First-principles data

| formula | space group | system | theory | remark | result | measured |
|---|---|---|---|---|---|---|
| HfTiAuCu | P4mm | - | BEEF-vdW | - | V/N 17.2 A^3/atom | - |
| stannite ZnAg2GeSe4 | - | - | DFT-LDA | - | ΔEf -0.24 eV per atom | - |
| CrSb2 | I4/mcm, No. 140 | - | hybrid DFT (HSE06) | - | V/N 22.4 A^3/atom | CrSb2 (Pnnm): volume 22.59 Å³/atom (diffraction) |
| Ga3BN4 | P-43m, No. 215 | - | DFT (r2SCAN) | - | incompressibility 231 GPa | - |
| AuScTe2 | R-3m, No. 166 | - | DFT (PBEsol) | - | elastic stiffness coefficient c44 3.18 GPa; ν_VRH 0.394 | - |
| Sn3HfS8 | R-3m, No. 166 | at the lattice parameters of TiSn3S8 | DD-r²SCANH | - | calculated band gap 1.84 eV | - |
| Ni2LaCaSi4 | Amm2, No. 38 | - | hybrid DFT (HSE06) | - | lowest zone-center optical phonon frequency (negative if imaginary) 112.0 1/cm | - |
| InAl2P2Bi | Cm, No. 8 | - | TPSSh | - | calculated band gap 1.13 eV | - |
| IrLaGe | P4/nmm, No. 129 | - | BEEF-vdW | - | DOS within ~0.4 eV of EF 0.719 states/eV per atom | - |
| CsRbZn2Bi2 | P4mm | - | optB88-vdW | - | DOS within ~0.2 eV of EF 0.148 states/eV per atom | - |
| InAl5Ni2Co4 | I4/mmm, No. 139 | - | DFT-LDA | - | DOS within ~0.4 eV of EF 0.575 states/eV per atom | - |
| Ni2CuAl3 | Cmmm | at 10 GPa | DFT (r2SCAN) | - | V/N 11.4 A^3/atom | - |
| CuAl3 | P-3m1 | - | M06-SX | - | calculated band gap 0.00 eV | - |
| ZrHfS2Se2 | Cm, No. 8 | +2% [010] uniaxial strain | HSE06+D3 | - | V/N 24.7 A^3/atom | - |
| Sr2Ir | Fm-3m | - | PET-OMAD-S (machine-learned potential) | - | longitudinal sound speed in the polycrystalline material 3.188 km s⁻¹; transverse sound velocity vt of the polycrystalline aggregate 1.675 km s⁻¹; Debye temperature ΘD from the average sound velocity 179.3 K | - |
| AlRu4Ti5 | P4/mmm, No. 123 | - | r²SCAN+SOC | - | DOS within ~0.2 eV of EF 0.484 states/eV per atom | - |
| HgCdMg2S3Se | Pm, No. 6 | - | hybrid DFT (HSE06) | - | V/N 25.0 A^3/atom | - |
| CdSrBaTeO6 | Cm, No. 8 | - | SevenNet-0 (machine-learned potential) | - | lowest zone-center optical phonon frequency (negative if imaginary) 15.21 1/cm | - |
| ScYO2 | R-3m | - | DFT (r2SCAN) | without LO-TO splitting | highest phonon wavenumber at q = 0 (without LO–TO splitting) 614 1/cm | - |
| BaRh3B2 | P6/mmm | +1% biaxial strain in the (0001) plane | mBEEF | - | DOS within ~0.2 eV of EF 0.278 states/eV per atom; energy relative to the unstrained structure 3.161 meV/atom; ⟨σ∥⟩ (tension positive) 3.746 GPa | - |
| K2SiF2Cl4 | C2/m, No. 12 | - | hybrid DFT (HSE06) | - | calculated band gap 5.93 eV | - |
| B3N2P | C222, No. 21 | - | rev-vdW-DF2 | - | V/N 7.8 A^3/atom | - |
| Mo5Sc | C2/m, No. 12 | biaxially strained by +1.5% in the (001) plane, cell otherwise fixed | DFT (PBEsol) | - | DOS within ~0.2 eV of EF 0.689 states/eV per atom; energy relative to the unstrained structure 11.12 meV/atom; ⟨σ∥⟩ (tension positive) 7.193 GPa | - |
| WHfSc2O | P4/mmm, No. 123 | - | hybrid DFT (HSE06) | - | calculated band gap 0.00 eV | - |
| Mg6SeS5 | P-62m, No. 189 | - | DD-PBE0 | - | calculated band gap 4.57 eV | - |
| La2Zn4AlGa3 | C222 | - | PET-OMat-S (machine-learned potential) | - | incompressibility 69 GPa | - |
| CdSc2Se4 | P-42m | - | DFT (PBEsol) | - | static dielectric constant 10.5 | - |
| SnNa2TeO6 | R3, No. 146 | -2% [0001] uniaxial strain | hybrid DFT (HSE06) | - | calculated Eg^dir 4.544 eV | - |
| ZnAg2SiSe4 | I-4, No. 82 | - | rMS-RPBEl | - | V/N 24.7 A^3/atom | - |
| PtS | P42/mmc | -1% uniaxial strain along [100] | DFT (r2SCAN) | without LO-TO splitting | highest phonon wavenumber at q = 0 (without LO–TO splitting) 474 1/cm | - |
| LiPdZr4 | P4/mmm, No. 123 | - | hybrid DFT (HSE06) | - | DOS within ~0.2 eV of EF 0.415 states/eV per atom; Hill-averaged shear modulus GH 35.98 GPa; E_Hill 92.61 GPa; elastic stiffness coefficient c11 154.6 GPa; elastic stiffness coefficient c12 35.14 GPa; elastic stiffness coefficient c13 63.08 GPa | - |
| MgGeSb2O8 | C2/m, No. 12 | - | DD-RSH-CAM | - | calculated band gap 4.32 eV | - |